When rock salt lead monoselenide [Fm-3m, #225] is calculated with PBEsol, the theoretical band gap is 0.17 eV. When it is measured, the band gap is 0.27 eV (approximate).
We ran PBE+D3 on a 2D slab of BiSb3Se6 (remark: doubtful) and found that its electron affinity is 3.97 eV.
We ran r2SCAN+D3(BJ) on W4Se3Te5 [Pm] (+1.5% biaxial strain in the (001) plane, other dimensions held) and found that its mean distance to the nearest neighbour is 2.663 Å, its shortest distance from W to its first shell of neighbours is 2.534 Å and its longest distance from W to its first shell of neighbours is 2.880 Å.
When Nb2CrCo3 [P63/mmc] is calculated with rev-vdW-DF2, the density of states within about 0.4 eV of the Fermi level is 1.223 states/eV per atom.
We ran r2SCAN+rVV10 on MgSnO2 [P4/nmm] and found that its hole mass (harmonic mean over directions) is 0.886 m_e.
When 2H-copper indium oxide ((11-20)-plane biaxial strain: -0.8%) is calculated with PBEsol, the mean electron mass is 0.51 electron masses.
When hafnium tin oxide (HfSnO4) [Cmmm, #65] (+2.4% strain along [100], no Poisson relaxation) is calculated with PBEsol, the mean distance to the nearest neighbour is 2.081 Å, the shortest distance from O to its first shell of neighbours is 2.077 Å and the longest distance from O to its first shell of neighbours is 2.128 Å.
When a 2D slab of indium gallium sulfide (InGaS2) is calculated with PBEsol+SOC (remark: doubtful), the ionization potential is 6.56 eV.
We ran PBE on TiMo3Ru4 [Cmmm] and found that its theoretical band gap is 0.00 eV.
When CaMg2As2 [P-3m1] is calculated with r2SCAN, the shear modulus (Hill average) is 40.90 GPa, the Young's modulus (Hill average) is 98.47 GPa, the elastic constant C11 is 114.0 GPa, the elastic constant C12 is 35.80 GPa and the elastic constant C13 is 26.37 GPa.
We ran PBE on hafnium titanium selenide (HfTiSe4) [P-4m2, #115] (P = 6 GPa) and found that its volume is 21.3 Å³ per atom.
We ran optB86b-vdW on Hf2Ti3C2N3 [I4/mmm, #139] ((001)-plane biaxial strain: +1.6%) and found that its volume is 11.0 Å³ per atom.
When corundum V2O3 [R-3c] (+2.4% uniaxial strain along [0001]) is calculated with PBE, the theoretical band gap is 0.00 eV. Experiment gives unstrained V2O3 (phase not stated) a band gap of 0.6 eV (approximate, insulating phase below about 150 K).
We ran PBE on CdSnO3 [R32] (+1.5% biaxial strain in the (11-20) plane) and found that its lattice constant a is 5.671 Å, its lattice constant c is 14.80 Å, its density is 6.853 g/cm³, its mean distance to the nearest neighbour is 2.132 Å, its shortest distance from Cd to its first shell of neighbours is 2.213 Å and its longest distance from Cd to its first shell of neighbours is 2.228 Å. Experiment gives unstrained CdSnO3 (perovskite type, Pnma) a density of 7.615 g/cm³ (X-ray cell volume).
We ran PBEsol on yttrium scandium aluminum nitride (YSc4AlN6) [Pm, #6] ([001]–[010] shear strain: +2.4%) (remark: doubtful: the gap is so narrow that the bands may be crossed or inverted) and found that its theoretical band gap is 0.08 eV.
We ran LAK on dibismuth tetroxide [P42/mnm, #136] (P = 4 GPa) and found that its density of states within about 0.2 eV of the Fermi level is 0.350 states/eV per atom.
When CeZn5 [P6/mmm] (+2.4% biaxial strain in the (11-20) plane) is calculated with PBEsol, the theoretical band gap is 0.00 eV.
When zirconium platinum selenide (ZrPt2Se6) [P-3m1, #164] is calculated with PBE+D3(BJ), the volume is 21.4 Å³ per atom.
When potassium metaniobate [Pm-3m, #221] (under uniaxial strain of -1.2% in the [111] direction) is calculated with PET-MAD-S 1.6 (machine-learned potential) (remark: without LO-TO splitting), the top optical phonon is 456 cm⁻¹. Experiment gives unstrained KNbO3 (cubic, Pm-3m) a highest zone-centre phonon of 826 cm⁻¹ (710 K, LO3 mode, IR reflectance).
We ran MACE-MPA-0 (machine-learned potential) on Co8GeSi7 [Cm, #8] and found that its volume is 11.8 Å³ per atom.
When Pb2SSe [Pmm2, #25] is calculated with PET-OMAD-S (machine-learned potential) (remark: doubtful), the energy of formation is -0.53 eV per atom.
When GaHg [P213] (+2% uniaxial strain along [001]) is calculated with PBEsol, the density of states within about 0.2 eV of the Fermi level is 0.421 states/eV per atom.
When gallium aluminum arsenide (Ga2AlAs3) [Imm2, #44] (under uniaxial strain of -0.8% in the [010] direction) is calculated with PBE (remark: without LO-TO splitting), the top optical phonon is 348 cm⁻¹.
When lead zirconium oxide [P4mm, #99] is calculated with PBEsol, the density is 7.986 g/cm³, the mean distance to the nearest neighbour is 2.130 Å, the lattice constant a is 4.114 Å and the mean distance from the Zr site to its 5 nearest neighbours is 2.061 Å. Measurements on PbZrO3 (Pbam) find a density of 8.3 g/cm³.
We ran PBE on intermetallic TiTaRuCu [F-43m, #216] and found that its lattice constant a is 6.244 Å, its density is 10.73 g/cm³, its mean distance to the nearest neighbour is 2.704 Å, its shortest distance from Cu to its first shell of neighbours is 2.704 Å and its longest distance from Cu to its first shell of neighbours is 2.704 Å.
We ran PBE on K3Cl2Br [P-3m1, #164] ((0001) biaxial strain, ε∥ = +2%, ε⊥ = 0) and found that its theoretical smallest direct gap is 4.558 eV.
When Janus SnSSe [P3m1, #156] is calculated with PBE+D3(BJ), the hole mass (harmonic mean over directions) is 0.696 m_e.
When hafnium zirconium nitride (HfZrN) [Pm, #6] ((001)-plane biaxial strain: -1.5%) is calculated with r2SCAN, the volume is 15.5 Å³ per atom.
We ran WC on tetragonal lead titanium oxide [P4mm, #99] (remark: doubtful: it includes the strain energy of another functional's geometry) and found that its energy of formation is -2.38 eV per atom. Experiment gives it a formation enthalpy of -1191 kJ/mol (single crystal, 298 K, Knudsen effusion mass spectrometry with DSC heat capacities).
When lithium silver antimonide (LiAg4Sb2) [R-3m, #166] is calculated with vdW-DF-C09 (remark: doubtful: it includes the strain energy of another functional's geometry), the energy of formation is -0.06 eV per atom.
We ran PBE on NbP [I41md] (+1.6% biaxial strain in the (001) plane, other dimensions held) (remark: without LO-TO splitting) and found that its top optical phonon is 371 cm⁻¹. Experimentally, unstrained NbP (I41md) has a highest zone-centre phonon of 391 cm⁻¹ (single crystal, Raman at room temperature).
When W3Mo4 [Fmmm] is calculated with EAM (force field), the volume is 15.7 Å³ per atom.